DFT results

1. ordered Ga0.5Al0.5As0.5Sb0.5 [P3m1, no. 156], O at the As position (next to 4 Al), dopant: O, 25%: GGA-PBEsol (remark: doubtful) total spin moment ms of the cell 0.303 Bohr magnetons, max. atomic spin moment ms 0.019 Bohr magnetons
2. ReWS3Se [P3m1, no. 156]: PBE+D3(BJ) (remark: doubtful: the average over energy may be far from the value at the Fermi level itself, and can even change the other way) density of electronic states g(E) within roughly 0.4 eV on either side of the Fermi level 0.445 states/eV per atom
3. ordered Mg0.5Cd0.5Cl2 [C2/m, no. 12], sheet, 2L: PBE+D3 ionisation energy 7.88 eV
4. cobalt metal, (0001) film, about 8 Å thick, with copper in place of the outermost cobalt: GGA-PBE total magnetic moment per atom 0.79 μB/atom
5. MgSiO3 [C2/m]: GGA-PBE calculated band gap 4.47 eV [observed: MgSiO3 (enstatite, Pbca): band gap 8.8 eV (300 K, normal-incidence specular reflectance)]
6. BiSb3Se2Te3S, sheet: HSE06@PBE (remark: doubtful) CBM depth below vacuum 4.15 eV
7. Lu2PBi [R-3m, no. 166], (11-20) slab, 4.0 Å thick film: GGA-PBEsol CBM depth below vacuum 3.80 eV
8. ordered Si0.5Sn0.5 [R-3m, no. 166]: PBE+D3 calculated Eg (direct) 0.610 eV
9. rocksalt neodymium(II) oxide: SevenNet-l3i5 (machine-learned potential) ΔEf -2.73 eV atom⁻¹ [observed: formation enthalpy -574.3 kJ/mol, or -2.976 eV/atom (rocksalt, powder, high temperature oxide melt solution calorimetry)]
10. GaAlNAs [P3m1, no. 156]: PBEsol+D3 density of electronic states g(E) within roughly 0.2 eV on either side of the Fermi level 0.137 states/eV per atom
11. palladium monoselenide [P6_3/mmc, no. 194], (11-20) slab, 5.7 Å thick film: GGA-PBEsol density of electronic states g(E) within roughly 0.2 eV on either side of the Fermi level 0.518 states/eV per atom
12. WSTe [R3m, no. 160], sheet, 2L: PBE+D3(BJ) (remark: doubtful) CBM depth below vacuum 3.02 eV
13. dialuminum tritelluride [R3, no. 146], neutral vacant Te site (site 1 of 4), supercell of 30 atoms: r2SCAN+D3(BJ) average outward displacement of the defect's nearest neighbors -0.352 Å, maximum host-atom displacement Δr_max 0.699 Å
14. W3O8 [Cmmm, no. 65]: GGA-PBE volume per atom 11.7 Å³/atom
15. ordered HfS0.5SeTe0.5 [P3m1, no. 156], neutral interstitial Hf, supercell of 24 atoms: PBE+D3(BJ) density of electronic states g(E) within roughly 0.4 eV on either side of the Fermi level 0.320 states/eV per atom
16. niobium gallium carbide [P6_3/mmc, no. 194], neutral vacant Ga site, supercell of 32 atoms: rev-vdW-DF2 density of electronic states g(E) within roughly 0.4 eV on either side of the Fermi level 0.427 states/eV per atom
17. chalcopyrite cadmium germanium diarsenide, (110) slab, 8.4 Å thick film: HSE06+D3(BJ) calculated Eg (direct) 1.408 eV [observed: bulk CdGeAs2 (I-42d): band gap 0.57 eV]
18. Ba2CaPbNb4O12 [I4/mmm, no. 139]: SevenNet-0 (machine-learned potential) θD from the mean sound velocity 420.9 K
19. BeGeAs2 [R3m, no. 160], (11-20) slab, 5.8 Å thick film: GGA-PBE calculated band gap 0.00 eV
20. In2NAs [R3m, no. 160], Cd at the In position (3-fold site), (0001) biaxial strain ε∥ = -2% (ordered-cell indexing), 25% Cd: PW91 density of electronic states g(E) within roughly 0.4 eV on either side of the Fermi level 0.262 states/eV per atom
21. ordered Si0.5Ge0.5 [P-3m1, no. 164], Sb at the Si position, on 1 of 18 sublattice sites: PET-OMat-S (machine-learned potential) substitution energy 0.63 eV
22. Ti6CN5 [C2/m]: GGA-PBE volume per atom 9.7 Å³/atom
23. LaYAl2O6 [R32, no. 155]: MACE-MPA-0 (machine-learned potential) ΔEf -3.44 eV atom⁻¹
24. HgTe, (110) film, about 7 Å thick, with Se for the outermost Te: GGA-PBEsol CBM depth below vacuum 4.95 eV